Relaxed structures from a DFT study of Mg on W's site in WS2 (P63/mmc)

They can include metastable forms and reference structures, such as a clean host or a free molecule. Learned potentials proposed many of the starting structures, and made any amorphous part.

A periodic cell (MgS76W37, charge -1, atomic moments summing to 0.8 μB), relaxed in r2SCAN+rVV10:
114
Lattice="-11.0967 -8.2372 0 -12.6819 5.4914 0 -6.341 0 -12.4942" pbc="T T T"
S -15.739 -7.383 -10.942
S -23.75 -4.585 -10.937
S -20.588 -4.583 -10.923
S -14.303 -4.597 -10.908
S -17.432 -4.458 -10.931
S -25.307 -1.856 -10.941
S -9.562 -1.866 -10.941
S -22.174 -1.831 -10.934
S -19.029 -1.777 -10.932
S -15.85 -1.767 -10.944
S -12.705 -1.847 -10.938
S -23.798 0.903 -10.933
S -20.616 0.936 -10.936
S -17.447 0.947 -10.936
S -14.265 0.918 -10.938
S -11.135 0.896 -10.934
S -8.016 0.854 -10.929
S -15.807 3.632 -10.94
S -19.024 3.698 -10.913
W -14.191 -6.46 -9.372
Mg -17.428 -6.408 -9.37
W -25.327 -3.679 -9.372
W -22.17 -3.665 -9.372
W -12.704 -3.672 -9.372
W -19.03 -3.597 -9.371
W -15.876 -3.565 -9.371
W -23.757 -0.923 -9.372
W -20.61 -0.885 -9.372
W -17.436 -0.872 -9.372
W -14.266 -0.9 -9.372
W -11.129 -0.938 -9.371
W -8.01 -0.942 -9.372
W -22.217 1.817 -9.372
W -15.841 1.825 -9.372
W -12.69 1.827 -9.372
W -9.56 1.807 -9.371
W -19.032 1.858 -9.372
W -17.363 4.537 -9.372
S -15.738 -7.384 -7.801
S -20.588 -4.583 -7.819
S -14.302 -4.597 -7.835
S -11.116 -4.588 -7.81
S -17.431 -4.458 -7.811
S -25.307 -1.855 -7.802
S -9.562 -1.866 -7.803
S -22.174 -1.83 -7.81
S -19.029 -1.777 -7.811
S -15.85 -1.767 -7.798
S -12.704 -1.847 -7.805
S -20.616 0.936 -7.808
S -17.447 0.948 -7.807
S -14.265 0.918 -7.805
S -11.135 0.896 -7.809
S -8.015 0.854 -7.814
S -15.807 3.633 -7.804
S -19.024 3.698 -7.831
S -12.653 3.653 -7.807
S -17.436 -6.406 -4.69
S -14.265 -6.406 -4.686
S -11.096 -6.406 -4.682
S -22.192 -3.659 -4.684
S -19.023 -3.66 -4.687
S -15.851 -3.661 -4.687
S -12.681 -3.662 -4.684
S -9.512 -3.661 -4.684
S -20.608 -0.915 -4.685
S -17.437 -0.915 -4.686
S -14.266 -0.915 -4.684
S -11.096 -0.915 -4.685
S -7.926 -0.915 -4.687
S -4.755 -0.915 -4.687
S -19.023 1.832 -4.686
S -15.852 1.831 -4.685
S -12.681 1.832 -4.684
S -9.511 1.831 -4.687
S -14.267 4.578 -4.684
W -12.682 -7.321 -3.121
W -20.608 -4.575 -3.125
W -17.437 -4.576 -3.127
W -14.266 -4.576 -3.123
W -11.096 -4.576 -3.12
W -7.926 -4.576 -3.124
W -22.192 -1.83 -3.121
W -19.023 -1.83 -3.125
W -15.851 -1.831 -3.125
W -12.681 -1.831 -3.124
W -9.51 -1.83 -3.124
W -6.34 -1.829 -3.124
W -17.437 0.916 -3.125
W -14.267 0.916 -3.123
W -11.096 0.916 -3.123
W -7.925 0.916 -3.128
W -4.754 0.916 -3.127
W -15.852 3.662 -3.124
W -12.681 3.663 -3.124
S -14.268 -6.406 -1.561
S -11.096 -6.406 -1.558
S -22.192 -3.661 -1.561
S -19.022 -3.661 -1.564
S -15.852 -3.661 -1.564
S -12.682 -3.66 -1.56
S -9.51 -3.66 -1.561
S -6.341 -3.661 -1.563
S -20.606 -0.915 -1.561
S -17.437 -0.915 -1.564
S -14.267 -0.915 -1.563
S -11.096 -0.915 -1.562
S -7.925 -0.913 -1.565
S -4.755 -0.913 -1.563
S -15.852 1.831 -1.563
S -12.681 1.833 -1.562
S -9.509 1.831 -1.565
S -6.34 1.831 -1.566
S -14.267 4.577 -1.56

A periodic cell (MgS76W37, charge -3, atomic moments summing to 0.8 μB), relaxed in r2SCAN+rVV10:
114
Lattice="-11.0967 -8.2372 0 -12.6819 5.4914 0 -6.341 0 -12.4942" pbc="T T T"
S -15.765 -7.369 -10.934
S -23.752 -4.584 -10.935
S -20.583 -4.585 -10.917
S -14.286 -4.588 -10.917
S -17.438 -4.472 -10.935
S -9.55 -1.856 -10.94
S -25.319 -1.849 -10.94
S -22.172 -1.831 -10.934
S -19.024 -1.778 -10.941
S -15.851 -1.784 -10.941
S -12.701 -1.844 -10.934
S -23.79 0.903 -10.934
S -20.613 0.936 -10.934
S -17.438 0.944 -10.936
S -14.265 0.917 -10.939
S -11.133 0.895 -10.941
S -8.011 0.867 -10.933
S -15.811 3.642 -10.942
S -19.022 3.687 -10.916
Mg -17.435 -6.403 -9.37
W -14.202 -6.435 -9.372
W -25.332 -3.674 -9.372
W -22.172 -3.665 -9.372
W -12.696 -3.674 -9.372
W -19.027 -3.585 -9.372
W -15.846 -3.591 -9.372
W -7.982 -0.954 -9.372
W -23.758 -0.929 -9.372
W -20.602 -0.888 -9.372
W -17.438 -0.878 -9.372
W -14.272 -0.901 -9.372
W -11.123 -0.932 -9.372
W -22.215 1.824 -9.372
W -15.836 1.832 -9.372
W -12.688 1.821 -9.372
W -9.572 1.804 -9.372
W -19.025 1.853 -9.372
W -17.379 4.539 -9.372
S -15.764 -7.37 -7.808
S -20.583 -4.584 -7.827
S -14.286 -4.588 -7.827
S -11.108 -4.589 -7.811
S -17.438 -4.472 -7.809
S -9.55 -1.857 -7.804
S -25.318 -1.849 -7.804
S -22.172 -1.831 -7.811
S -19.025 -1.778 -7.803
S -15.851 -1.784 -7.803
S -12.701 -1.845 -7.809
S -20.612 0.936 -7.81
S -17.438 0.944 -7.808
S -14.265 0.917 -7.805
S -11.133 0.895 -7.802
S -8.012 0.866 -7.809
S -15.811 3.642 -7.802
S -19.022 3.687 -7.827
S -12.655 3.653 -7.809
S -17.436 -6.406 -4.694
S -14.265 -6.406 -4.688
S -11.096 -6.406 -4.681
S -22.193 -3.659 -4.685
S -19.023 -3.66 -4.69
S -15.851 -3.661 -4.69
S -12.68 -3.662 -4.685
S -9.512 -3.662 -4.684
S -20.61 -0.915 -4.684
S -17.438 -0.915 -4.688
S -14.266 -0.915 -4.685
S -11.096 -0.916 -4.687
S -7.926 -0.915 -4.69
S -4.754 -0.914 -4.69
S -19.023 1.831 -4.687
S -15.852 1.831 -4.686
S -12.681 1.832 -4.685
S -9.511 1.832 -4.69
S -14.266 4.579 -4.685
W -12.682 -7.321 -3.12
W -20.607 -4.575 -3.124
W -17.437 -4.576 -3.129
W -14.266 -4.576 -3.124
W -11.096 -4.576 -3.118
W -7.926 -4.576 -3.122
W -22.193 -1.83 -3.118
W -19.023 -1.831 -3.124
W -15.852 -1.831 -3.126
W -12.68 -1.831 -3.123
W -9.51 -1.83 -3.124
W -6.34 -1.829 -3.125
W -17.437 0.915 -3.124
W -14.266 0.916 -3.124
W -11.095 0.916 -3.125
W -7.925 0.916 -3.13
W -4.754 0.916 -3.128
W -15.852 3.663 -3.124
W -12.681 3.663 -3.123
S -14.268 -6.406 -1.56
S -11.097 -6.406 -1.554
S -22.192 -3.661 -1.558
S -19.021 -3.661 -1.563
S -15.853 -3.662 -1.563
S -12.682 -3.661 -1.558
S -9.511 -3.66 -1.558
S -6.34 -3.66 -1.561
S -20.607 -0.915 -1.558
S -17.437 -0.916 -1.563
S -14.267 -0.916 -1.562
S -11.095 -0.915 -1.561
S -7.925 -0.913 -1.565
S -4.755 -0.913 -1.563
S -15.852 1.831 -1.562
S -12.681 1.831 -1.561
S -9.509 1.83 -1.564
S -6.34 1.831 -1.567
S -14.267 4.577 -1.558

A periodic cell (MgS36W17, charge +1, net moment 1 μB), relaxed in HSE06:
54
Lattice="9.5115 0 0 4.7557 8.2372 0 0 0 12.4942" pbc="T T T"
S 7.952 6.419 1.543
S 1.665 0.85 1.557
S 4.756 0.91 1.566
S 7.852 0.867 1.558
S 3.169 3.658 1.588
S 6.361 3.65 1.591
S 9.496 3.763 1.561
S 4.759 6.434 1.586
S 11.082 6.409 1.556
W 3.197 1.804 3.121
W 6.295 1.795 3.129
Mg 9.513 1.833 3.122
W 4.761 4.581 3.119
W 7.94 4.645 3.123
W 11.083 4.617 3.119
W 6.414 7.298 3.115
W 9.512 7.322 3.12
W 12.619 7.299 3.109
S 4.756 6.437 4.645
S 1.663 0.85 4.68
S 4.75 0.908 4.678
S 7.848 0.87 4.681
S 3.166 3.664 4.652
S 6.361 3.656 4.654
S 9.498 3.767 4.683
S 7.95 6.423 4.695
S 11.088 6.414 4.679
S 3.172 1.829 7.824
S 6.34 1.827 7.824
S 9.511 1.829 7.822
S 4.756 4.575 7.824
S 7.928 4.575 7.822
S 11.095 4.574 7.821
S 6.341 7.321 7.823
S 9.51 7.323 7.824
S 12.683 7.322 7.822
W 1.591 0.92 9.368
W 4.761 0.921 9.371
W 7.932 0.921 9.367
W 3.175 3.666 9.368
W 6.348 3.665 9.367
W 9.516 3.666 9.367
W 4.761 6.414 9.369
W 7.93 6.411 9.368
W 11.102 6.411 9.365
S 3.167 1.83 10.914
S 6.343 1.831 10.914
S 9.511 1.831 10.913
S 4.755 4.577 10.912
S 7.925 4.577 10.912
S 11.096 4.578 10.911
S 6.341 7.324 10.913
S 9.511 7.32 10.912
S 12.679 7.323 10.912

A periodic cell (MgS36W17, net moment 2 μB), relaxed in HSE06:
54
Lattice="9.5115 0 0 4.7557 8.2372 0 0 0 12.4942" pbc="T T T"
S 7.946 6.422 1.544
S 1.671 0.852 1.559
S 4.76 0.907 1.561
S 7.858 0.874 1.56
S 3.153 3.653 1.59
S 6.359 3.654 1.59
S 9.501 3.776 1.561
S 4.757 6.425 1.588
S 11.087 6.42 1.556
W 3.204 1.788 3.119
W 6.3 1.796 3.12
Mg 9.517 1.838 3.123
W 4.753 4.573 3.119
W 7.933 4.648 3.12
W 11.076 4.632 3.119
W 6.402 7.289 3.118
W 9.513 7.324 3.119
W 12.63 7.299 3.118
S 3.153 3.653 4.648
S 6.358 3.654 4.65
S 4.756 6.425 4.649
S 1.672 0.851 4.679
S 4.76 0.905 4.678
S 7.856 0.873 4.68
S 9.502 3.778 4.68
S 7.946 6.422 4.694
S 11.088 6.42 4.681
S 3.171 1.83 7.82
S 6.341 1.829 7.82
S 9.512 1.83 7.819
S 4.755 4.576 7.82
S 7.926 4.576 7.82
S 11.096 4.576 7.819
S 6.341 7.322 7.821
S 9.511 7.323 7.821
S 12.682 7.322 7.819
W 1.59 0.92 9.368
W 4.76 0.921 9.369
W 7.931 0.92 9.368
W 3.174 3.665 9.368
W 6.346 3.665 9.368
W 9.516 3.665 9.367
W 4.76 6.412 9.368
W 7.93 6.411 9.368
W 11.102 6.411 9.367
S 3.17 1.831 10.917
S 6.342 1.83 10.917
S 9.511 1.831 10.917
S 4.755 4.576 10.916
S 7.926 4.576 10.915
S 11.096 4.577 10.915
S 6.341 7.322 10.916
S 9.512 7.322 10.915
S 12.681 7.322 10.916

A periodic cell (MgS36W17, charge -1, net moment 1 μB), relaxed in HSE06:
54
Lattice="9.5115 0 0 4.7557 8.2372 0 0 0 12.4942" pbc="T T T"
S 7.95 6.416 1.537
S 1.683 0.844 1.556
S 4.766 0.908 1.561
S 7.867 0.877 1.57
S 3.144 3.649 1.592
S 6.346 3.663 1.584
S 9.499 3.775 1.562
S 4.756 6.427 1.591
S 11.086 6.421 1.554
W 3.212 1.788 3.119
W 6.302 1.817 3.119
Mg 9.53 1.838 3.122
W 4.746 4.577 3.119
W 7.909 4.644 3.12
W 11.068 4.638 3.119
W 6.412 7.267 3.119
W 9.509 7.32 3.119
W 12.628 7.301 3.119
S 3.144 3.649 4.647
S 4.757 6.427 4.647
S 1.684 0.843 4.682
S 4.766 0.907 4.678
S 7.867 0.875 4.67
S 6.346 3.663 4.655
S 9.499 3.776 4.679
S 7.95 6.417 4.701
S 11.087 6.421 4.684
S 3.17 1.83 7.819
S 6.341 1.83 7.819
S 9.512 1.831 7.817
S 4.754 4.576 7.819
S 7.926 4.576 7.819
S 11.096 4.576 7.818
S 6.34 7.322 7.82
S 9.512 7.323 7.82
S 12.682 7.323 7.818
W 1.589 0.92 9.368
W 4.76 0.921 9.368
W 7.931 0.92 9.368
W 3.174 3.664 9.368
W 6.345 3.665 9.368
W 9.516 3.665 9.367
W 4.759 6.411 9.368
W 7.929 6.41 9.368
W 11.102 6.41 9.367
S 3.17 1.83 10.918
S 6.342 1.83 10.917
S 9.512 1.831 10.918
S 4.755 4.576 10.916
S 7.926 4.575 10.916
S 11.096 4.576 10.917
S 6.34 7.322 10.916
S 9.513 7.322 10.916
S 12.681 7.323 10.917

A periodic cell (MgS36W17, charge -2), relaxed in HSE06:
54
Lattice="9.5115 0 0 4.7557 8.2372 0 0 0 12.4942" pbc="T T T"
S 7.951 6.42 1.547
S 1.665 0.853 1.562
S 4.748 0.915 1.562
S 7.843 0.866 1.565
S 3.17 3.665 1.578
S 6.36 3.661 1.582
S 9.5 3.765 1.565
S 4.761 6.43 1.584
S 11.085 6.405 1.556
W 3.196 1.822 3.116
W 6.292 1.816 3.118
Mg 9.514 1.837 3.124
W 4.761 4.582 3.118
W 7.928 4.644 3.118
W 11.099 4.611 3.118
W 6.404 7.286 3.116
W 9.507 7.318 3.117
W 12.635 7.283 3.117
S 1.668 0.851 4.672
S 4.748 0.913 4.672
S 7.842 0.862 4.673
S 3.17 3.664 4.657
S 6.36 3.66 4.653
S 9.501 3.766 4.674
S 4.763 6.43 4.65
S 7.951 6.421 4.687
S 11.086 6.405 4.678
S 3.17 1.831 7.817
S 6.342 1.829 7.817
S 9.512 1.831 7.817
S 4.756 4.577 7.819
S 7.927 4.576 7.817
S 11.095 4.576 7.816
S 6.341 7.323 7.819
S 9.512 7.324 7.819
S 12.681 7.324 7.817
W 1.59 0.919 9.37
W 4.759 0.922 9.37
W 7.93 0.919 9.369
W 3.173 3.664 9.37
W 6.346 3.664 9.37
W 9.516 3.666 9.369
W 4.759 6.412 9.369
W 7.929 6.41 9.37
W 11.103 6.409 9.369
S 3.169 1.829 10.923
S 6.342 1.828 10.922
S 9.512 1.831 10.921
S 4.756 4.576 10.919
S 7.927 4.576 10.92
S 11.097 4.576 10.921
S 6.341 7.324 10.922
S 9.513 7.322 10.92
S 12.681 7.324 10.922

A periodic cell (MgS36W17, charge -3, net moment 1 μB), relaxed in HSE06 with forces of up to 0.14 eV/Å left:
54
Lattice="9.5115 0 0 4.7557 8.2372 0 0 0 12.4942" pbc="T T T"
S 4.755 0.911 1.547
S 11.087 6.413 1.549
S 1.656 0.865 1.559
S 7.856 0.876 1.56
S 3.165 3.66 1.582
S 6.354 3.663 1.583
S 9.504 3.753 1.559
S 4.762 6.423 1.588
S 7.947 6.419 1.554
W 3.213 1.812 3.119
W 6.282 1.815 3.118
Mg 9.517 1.837 3.122
W 4.756 4.578 3.119
W 7.926 4.636 3.118
W 11.098 4.624 3.118
W 6.395 7.289 3.12
W 9.511 7.322 3.119
W 12.635 7.279 3.12
S 1.659 0.863 4.68
S 4.756 0.909 4.69
S 7.856 0.872 4.678
S 3.165 3.661 4.655
S 6.355 3.663 4.651
S 9.504 3.752 4.68
S 4.762 6.421 4.653
S 7.947 6.419 4.683
S 11.088 6.411 4.689
S 3.171 1.83 7.814
S 6.342 1.828 7.812
S 9.512 1.832 7.814
S 4.757 4.578 7.814
S 7.927 4.575 7.815
S 11.096 4.576 7.813
S 6.339 7.322 7.816
S 9.512 7.324 7.815
S 12.681 7.326 7.811
W 1.59 0.919 9.367
W 4.76 0.921 9.369
W 7.93 0.919 9.368
W 3.175 3.664 9.368
W 6.345 3.661 9.368
W 9.516 3.666 9.369
W 4.757 6.412 9.369
W 7.929 6.41 9.368
W 11.102 6.41 9.368
S 3.169 1.829 10.924
S 6.343 1.827 10.926
S 9.512 1.831 10.922
S 4.758 4.576 10.923
S 7.925 4.575 10.921
S 11.097 4.577 10.922
S 6.34 7.324 10.922
S 9.513 7.322 10.922
S 12.681 7.325 10.924

A periodic cell (MgS36W17, charge -4), relaxed in HSE06:
54
Lattice="9.5115 0 0 4.7557 8.2372 0 0 0 12.4942" pbc="T T T"
S 4.762 0.905 1.526
S 7.866 0.88 1.543
S 9.509 3.741 1.547
S 11.091 6.421 1.534
S 1.645 0.875 1.552
S 3.157 3.653 1.576
S 6.343 3.662 1.57
S 4.76 6.408 1.578
S 7.936 6.415 1.558
W 3.227 1.798 3.111
W 6.275 1.815 3.106
Mg 9.509 1.826 3.109
W 4.748 4.569 3.108
W 7.916 4.614 3.105
W 11.095 4.634 3.106
W 6.369 7.288 3.113
W 9.516 7.326 3.109
W 12.641 7.271 3.112
S 3.157 3.654 4.641
S 6.347 3.663 4.64
S 4.758 6.405 4.647
S 1.65 0.873 4.671
S 4.766 0.905 4.691
S 7.869 0.878 4.673
S 9.508 3.734 4.664
S 7.938 6.411 4.66
S 11.091 6.418 4.685
S 3.172 1.829 7.803
S 6.343 1.825 7.798
S 9.513 1.833 7.8
S 4.76 4.578 7.799
S 7.924 4.574 7.806
S 11.097 4.576 7.803
S 6.336 7.321 7.805
S 9.513 7.323 7.802
S 12.681 7.328 7.797
W 1.589 0.919 9.355
W 4.764 0.916 9.357
W 7.932 0.92 9.356
W 3.179 3.666 9.356
W 6.342 3.654 9.355
W 9.517 3.664 9.358
W 4.753 6.411 9.357
W 7.929 6.411 9.357
W 11.102 6.414 9.355
S 3.171 1.829 10.911
S 6.345 1.824 10.917
S 9.515 1.83 10.912
S 4.761 4.577 10.913
S 7.922 4.573 10.906
S 11.097 4.578 10.909
S 6.337 7.322 10.908
S 9.514 7.322 10.911
S 12.681 7.326 10.913

A periodic cell (MgS36W17, charge -2, net moment 2 μB), relaxed in HSE06 with forces of up to 0.11 eV/Å left:
54
Lattice="9.5115 0 0 4.7557 8.2372 0 0 0 12.4942" pbc="T T T"
S 4.772 0.901 1.538
S 7.941 6.419 1.548
S 11.09 6.435 1.542
S 1.672 0.861 1.554
S 7.875 0.888 1.565
S 3.134 3.642 1.598
S 6.346 3.664 1.585
S 9.509 3.771 1.552
S 4.759 6.41 1.584
W 3.233 1.769 3.12
W 6.29 1.812 3.119
Mg 9.532 1.846 3.122
W 4.741 4.567 3.119
W 7.905 4.638 3.119
W 11.073 4.661 3.118
W 6.381 7.271 3.12
W 9.516 7.328 3.119
W 12.646 7.287 3.12
S 3.134 3.643 4.64
S 1.674 0.86 4.686
S 4.774 0.899 4.701
S 7.875 0.884 4.675
S 6.346 3.663 4.652
S 9.508 3.771 4.687
S 4.759 6.409 4.655
S 7.942 6.418 4.691
S 11.09 6.433 4.696
S 3.17 1.83 7.816
S 6.342 1.829 7.816
S 9.512 1.831 7.815
S 4.755 4.576 7.817
S 7.926 4.575 7.816
S 11.095 4.576 7.815
S 6.34 7.323 7.817
S 9.511 7.324 7.818
S 12.682 7.325 7.815
W 1.589 0.919 9.367
W 4.76 0.921 9.369
W 7.931 0.92 9.368
W 3.173 3.664 9.368
W 6.345 3.663 9.368
W 9.515 3.665 9.368
W 4.758 6.411 9.368
W 7.929 6.41 9.368
W 11.102 6.41 9.367
S 3.169 1.829 10.921
S 6.343 1.829 10.921
S 9.512 1.831 10.92
S 4.755 4.575 10.919
S 7.926 4.575 10.918
S 11.096 4.576 10.919
S 6.34 7.323 10.919
S 9.513 7.321 10.918
S 12.682 7.324 10.92

A periodic cell (MgS36W17, charge -1, net moment 3 μB), relaxed in HSE06 with forces of up to 0.14 eV/Å left:
54
Lattice="9.5115 0 0 4.7557 8.2372 0 0 0 12.4942" pbc="T T T"
S 1.66 0.863 1.548
S 9.504 3.76 1.547
S 4.765 0.906 1.552
S 7.87 0.882 1.552
S 3.152 3.653 1.589
S 6.351 3.661 1.586
S 4.758 6.415 1.586
S 7.941 6.419 1.554
S 11.09 6.424 1.552
W 3.211 1.793 3.12
W 6.299 1.806 3.12
Mg 9.52 1.839 3.122
W 4.747 4.57 3.119
W 7.928 4.63 3.119
W 11.083 4.631 3.119
W 6.385 7.296 3.119
W 9.516 7.327 3.119
W 12.64 7.297 3.119
S 3.152 3.653 4.65
S 1.661 0.861 4.691
S 4.765 0.904 4.687
S 7.869 0.881 4.687
S 6.351 3.661 4.652
S 9.504 3.76 4.692
S 4.758 6.415 4.652
S 7.942 6.418 4.685
S 11.091 6.424 4.686
S 3.171 1.83 7.818
S 6.341 1.829 7.818
S 9.512 1.831 7.817
S 4.755 4.576 7.819
S 7.927 4.576 7.818
S 11.096 4.575 7.817
S 6.34 7.323 7.819
S 9.511 7.322 7.82
S 12.683 7.324 7.817
W 1.589 0.919 9.368
W 4.76 0.921 9.369
W 7.931 0.92 9.368
W 3.174 3.665 9.368
W 6.345 3.664 9.367
W 9.516 3.665 9.368
W 4.76 6.411 9.368
W 7.929 6.41 9.368
W 11.102 6.41 9.367
S 3.169 1.83 10.919
S 6.343 1.83 10.918
S 9.512 1.831 10.918
S 4.756 4.576 10.917
S 7.926 4.575 10.917
S 11.096 4.577 10.917
S 6.341 7.323 10.918
S 9.512 7.321 10.915
S 12.681 7.323 10.918

A periodic cell (MgS36W17, charge +1, net moment 1 μB), relaxed in DD-RSH-CAM:
54
Lattice="9.5115 0 0 4.7557 8.2372 0 0 0 12.4942" pbc="T T T"
S 7.951 6.419 1.543
S 1.664 0.851 1.553
S 4.758 0.912 1.566
S 7.855 0.869 1.553
S 3.169 3.658 1.584
S 6.359 3.652 1.586
S 9.496 3.763 1.557
S 4.76 6.432 1.58
S 11.085 6.409 1.555
W 3.193 1.805 3.121
W 6.3 1.799 3.129
Mg 9.513 1.833 3.122
W 4.761 4.581 3.119
W 7.939 4.641 3.123
W 11.083 4.614 3.119
W 6.409 7.298 3.115
W 9.513 7.323 3.12
W 12.626 7.301 3.109
S 1.662 0.85 4.684
S 4.752 0.91 4.678
S 7.851 0.872 4.687
S 3.166 3.665 4.656
S 6.359 3.657 4.66
S 9.498 3.766 4.686
S 4.756 6.435 4.651
S 7.949 6.423 4.696
S 11.091 6.415 4.679
S 3.172 1.828 7.822
S 6.339 1.827 7.821
S 9.511 1.829 7.819
S 4.756 4.574 7.821
S 7.927 4.575 7.819
S 11.094 4.573 7.819
S 6.341 7.32 7.82
S 9.509 7.323 7.822
S 12.683 7.322 7.819
W 1.59 0.92 9.368
W 4.761 0.921 9.371
W 7.932 0.921 9.367
W 3.175 3.666 9.368
W 6.348 3.665 9.367
W 9.516 3.666 9.367
W 4.761 6.414 9.369
W 7.93 6.411 9.368
W 11.103 6.411 9.365
S 3.166 1.83 10.917
S 6.343 1.831 10.916
S 9.51 1.831 10.916
S 4.755 4.577 10.914
S 7.925 4.577 10.915
S 11.095 4.578 10.914
S 6.341 7.323 10.915
S 9.511 7.319 10.914
S 12.678 7.323 10.914

A periodic cell (MgS36W17, net moment 2 μB), relaxed in DD-RSH-CAM:
54
Lattice="9.5115 0 0 4.7557 8.2372 0 0 0 12.4942" pbc="T T T"
S 7.946 6.421 1.543
S 1.67 0.852 1.555
S 4.761 0.909 1.561
S 7.861 0.875 1.556
S 3.154 3.653 1.586
S 6.358 3.655 1.585
S 9.501 3.775 1.557
S 4.757 6.424 1.583
S 11.089 6.42 1.555
W 3.2 1.79 3.119
W 6.304 1.799 3.121
Mg 9.518 1.838 3.123
W 4.753 4.573 3.119
W 7.932 4.645 3.12
W 11.076 4.629 3.119
W 6.399 7.29 3.118
W 9.513 7.324 3.119
W 12.634 7.3 3.118
S 1.671 0.851 4.683
S 4.76 0.907 4.678
S 7.859 0.874 4.684
S 3.154 3.654 4.653
S 6.358 3.655 4.655
S 9.502 3.777 4.684
S 4.757 6.424 4.654
S 7.946 6.422 4.695
S 11.09 6.42 4.682
S 3.171 1.829 7.818
S 6.34 1.829 7.817
S 9.511 1.83 7.816
S 4.755 4.575 7.818
S 7.926 4.575 7.817
S 11.096 4.575 7.816
S 6.34 7.322 7.818
S 9.511 7.323 7.818
S 12.682 7.322 7.817
W 1.59 0.92 9.368
W 4.76 0.921 9.369
W 7.931 0.92 9.368
W 3.174 3.665 9.368
W 6.346 3.665 9.368
W 9.516 3.665 9.367
W 4.76 6.411 9.368
W 7.93 6.411 9.368
W 11.102 6.41 9.367
S 3.169 1.83 10.92
S 6.341 1.83 10.919
S 9.511 1.831 10.919
S 4.755 4.576 10.918
S 7.926 4.576 10.917
S 11.096 4.577 10.918
S 6.34 7.322 10.918
S 9.512 7.321 10.918
S 12.68 7.322 10.918

A periodic cell (MgS36W17, charge -1, net moment 1 μB), relaxed in DD-RSH-CAM:
54
Lattice="9.5115 0 0 4.7557 8.2372 0 0 0 12.4942" pbc="T T T"
S 7.95 6.416 1.535
S 1.683 0.844 1.554
S 4.767 0.909 1.56
S 7.869 0.879 1.567
S 3.144 3.649 1.588
S 6.346 3.664 1.58
S 9.499 3.776 1.56
S 4.757 6.427 1.587
S 11.088 6.422 1.554
W 3.21 1.787 3.119
W 6.304 1.82 3.119
Mg 9.531 1.838 3.122
W 4.746 4.576 3.119
W 7.906 4.644 3.12
W 11.067 4.637 3.119
W 6.411 7.265 3.119
W 9.509 7.32 3.119
W 12.633 7.302 3.119
S 1.684 0.843 4.684
S 4.767 0.908 4.678
S 7.869 0.876 4.673
S 3.144 3.649 4.65
S 6.346 3.664 4.659
S 9.499 3.777 4.681
S 4.757 6.426 4.652
S 7.95 6.417 4.704
S 11.089 6.421 4.684
S 3.17 1.83 7.816
S 6.341 1.83 7.816
S 9.511 1.83 7.815
S 4.754 4.576 7.817
S 7.925 4.575 7.816
S 11.095 4.576 7.815
S 6.34 7.322 7.818
S 9.512 7.323 7.817
S 12.681 7.323 7.815
W 1.589 0.919 9.368
W 4.76 0.921 9.368
W 7.931 0.92 9.368
W 3.173 3.664 9.368
W 6.345 3.664 9.368
W 9.515 3.665 9.367
W 4.759 6.411 9.368
W 7.929 6.41 9.368
W 11.102 6.41 9.367
S 3.169 1.83 10.921
S 6.341 1.829 10.92
S 9.511 1.83 10.921
S 4.754 4.575 10.919
S 7.926 4.575 10.918
S 11.096 4.576 10.919
S 6.34 7.322 10.919
S 9.512 7.322 10.918
S 12.681 7.322 10.92

A periodic cell (MgS36W17, charge -2), relaxed in DD-RSH-CAM:
54
Lattice="9.5115 0 0 4.7557 8.2372 0 0 0 12.4942" pbc="T T T"
S 7.952 6.42 1.549
S 1.666 0.853 1.564
S 4.749 0.915 1.564
S 7.844 0.866 1.566
S 3.171 3.665 1.58
S 6.36 3.662 1.583
S 9.5 3.765 1.566
S 4.762 6.43 1.586
S 11.085 6.406 1.558
W 3.197 1.822 3.116
W 6.292 1.816 3.118
Mg 9.514 1.837 3.124
W 4.762 4.582 3.118
W 7.928 4.644 3.118
W 11.099 4.611 3.118
W 6.404 7.286 3.116
W 9.508 7.318 3.117
W 12.635 7.283 3.117
S 4.763 6.43 4.649
S 1.668 0.851 4.67
S 4.748 0.914 4.671
S 7.842 0.862 4.671
S 3.17 3.664 4.655
S 6.36 3.661 4.651
S 9.501 3.766 4.672
S 7.951 6.421 4.686
S 11.086 6.405 4.677
S 3.17 1.83 7.819
S 6.341 1.829 7.818
S 9.511 1.831 7.819
S 4.755 4.577 7.821
S 7.927 4.576 7.819
S 11.095 4.575 7.818
S 6.341 7.322 7.82
S 9.512 7.324 7.82
S 12.681 7.323 7.818
W 1.59 0.919 9.37
W 4.759 0.922 9.37
W 7.93 0.919 9.369
W 3.173 3.664 9.37
W 6.346 3.663 9.37
W 9.515 3.666 9.369
W 4.759 6.412 9.369
W 7.929 6.41 9.37
W 11.102 6.409 9.369
S 3.169 1.829 10.921
S 6.342 1.828 10.921
S 9.511 1.83 10.92
S 4.756 4.576 10.918
S 7.926 4.575 10.919
S 11.096 4.575 10.92
S 6.341 7.323 10.92
S 9.513 7.322 10.919
S 12.681 7.323 10.921
